eta-MgZn₂, Pb_Mg, 1/12 substitution
functional: PW91
density of states within about 0.4 eV of the Fermi level: 0.262 states/eV per atom

orthorhombic K₃SbS₄
functional: PET-OMat-S+D3(BJ) (machine-learned potential)
formation energy: -1.01 eV per atom

monoclinic W₂Mo₅ [C2/m, No. 12], (0 0 1) surface, 15.5 Å thick film
functional: PBEsol
density of states within about 0.2 eV of the Fermi level: 0.734 states/eV per atom

monoclinic ordered In₀.₅Ga₀.₅AlO₃ [Cm, No. 8], V_Al (q = 0) (6-fold site), 30-atom supercell
functional: PBE
net spin moment of the cell: 3 μB
largest spin moment on one atom: 0.534 μB

rhombohedral Li₄PtPdGa₂ [R3m, No. 160], Ga_Pt (q = 0), 32-atom supercell
functional: PBE
mean outward shift of the defect site's first shell of neighbours: 0.031 Å
largest shift of a host atom: 0.075 Å

tetragonal MnGaGe [P4/nmm, No. 129], (0 0 1) surface, 17.6 Å thick film
functional: PBEsol
net magnetic moment: 0.75 μB per atom

monoclinic HfZr₂VSe₈ [C2/m, No. 12], freestanding sheet, 2L
functional: LDA
density of states within about 0.2 eV of the Fermi level: 0.429 states/eV per atom
spin polarisation near the Fermi level: 80.80 %
largest spin moment on one atom: 1.193 μB

monoclinic VPt₂Se₆ [C2/m, No. 12], freestanding sheet, 1-layer
functional: r²SCAN+rVV10
remark: doubtful: the cell's symmetry or starting geometry may have kept it from a lower structure
density of states within about 0.2 eV of the Fermi level: 0.364 states/eV per atom
spin polarisation near the Fermi level: 61.73 %
largest spin moment on one atom: 1.398 μB

trigonal Ba₃Zn₃AsPTeO₁₄ [P3, No. 143]
functional: PBE+D3
hole mass (harmonic mean over directions): 3.893 m_e
energy of mixing from Ba3Zn3P2TeO14 and Ba3Zn3As2TeO14 in the P321 structure: 1.007 meV/atom

monoclinic ordered Sb₂S₁.₅Se₁.₅ [P2/m, No. 10], freestanding sheet, 3L
functional: PBE+D3
calculated smallest direct gap: 0.262 eV
lab value: Sb2S1.5Se1.5 (alloy, Pnma): band gap = 1.33 eV (nanostructure, optical absorption)

fluorite-type NiSi₂, Ni_Si (q = 0), 24-atom supercell
functional: rSCAN
density of states within about 0.4 eV of the Fermi level: 0.272 states/eV per atom

trigonal ordered Ba₀.₅Ca₀.₅Ga₂P₂ [P3̄m1, No. 164]
functional: PBE
lattice constant a: 3.934 Å
lattice constant c: 17.04 Å
density: 4.219 g/cm³
mean distance to the nearest neighbour: 2.587 Å
shortest distance between two atoms: 2.459 Å